Task: estimate the SevenNet-l3i5+D3(BJ) (machine-learned potential) result for gray As (space group R3̄m, rhombohedral) (+1.2% strain applied along the [11̄00] axis) (remark: without LO-TO splitting).
Answer: highest zone-center phonon 232 cm-1
Experimentally, As (R-3m) has a highest zone-centre phonon of 256 cm⁻¹ (at room temperature, by Raman spectroscopy, on a single crystal).

Q: What does MACE-MPA-0 (machine-learned potential) give for Sn₃MgO₄ (space group P4/mmm, tetragonal) (remark: doubtful: it relaxed to a cell whose proportions differ from the given one's by over 8%; without LO-TO splitting)?
A: The highest zone-center phonon is 576 cm-1.

Q: What does DFT-LDA give for Na₄AsBr (space group I4/mmm, tetragonal) (-1% (001) biaxial strain) (remark: without LO-TO splitting)?
A: The highest zone-center phonon is 225 cm-1.

Task: estimate the PET-MAD-S 1.6 (machine-learned potential) result for cubic TiSrO₃ (space group Pm3̄m, cubic) (+1% strain applied along the [110] axis) (remark: without LO-TO splitting).
Answer: highest zone-center phonon 521 cm-1
When unstrained TiSrO3 (cubic perovskite, Pm-3m) is measured, the highest zone-centre phonon is 546 cm⁻¹ (earlier experimental reports).

Q: What does MACE-MPA-0+D3(BJ) (machine-learned potential) give for CdCl2-type NiCl₂ (-4.5% (0001) biaxial strain, out-of-plane dimension fixed) (remark: without LO-TO splitting)?
A: The highest zone-center phonon is 264 cm-1.

Q: What does DFT (PBE) give for In2GaAsSb2 (space group P3m1) (remark: without LO-TO splitting)?
A: The highest zone-center phonon is 201 cm-1.

Task: estimate the PBE+D4 result for GaInSeTe (space group R3m, rhombohedral) (+1.5% (0001) biaxial strain, out-of-plane dimension fixed) (remark: without LO-TO splitting).
Answer: highest zone-center phonon 252 cm-1

Q: What does PET-MAD-S 1.6 (machine-learned potential) give for Cd6S3Se2Te (space group P4/mmm) (remark: without LO-TO splitting)?
A: The highest zone-center phonon is 221 cm-1.

Q: What does PET-OMAD-S (machine-learned potential) give for AlB₄P₅ (space group Cm, monoclinic) (remark: doubtful: the cell isn't fully relaxed; without LO-TO splitting)?
A: The highest zone-center phonon is 753 cm-1.

Task: estimate the PET-OMat-S (machine-learned potential) result for BSbGaAl₂As₅ (space group R3m, rhombohedral) (remark: without LO-TO splitting).
Answer: highest zone-center phonon 589 cm-1

Task: estimate the DFT (PBEsol) result for TaLiO₃ (space group Cmcm, orthorhombic) (-3% (100) biaxial strain) (remark: without LO-TO splitting).
Answer: highest zone-center phonon 902 cm-1

Q: What does DFT (PBEsol) give for PaBr₄ (space group I4₁/amd, tetragonal) (remark: without LO-TO splitting)?
A: The highest zone-center phonon is 190 cm-1.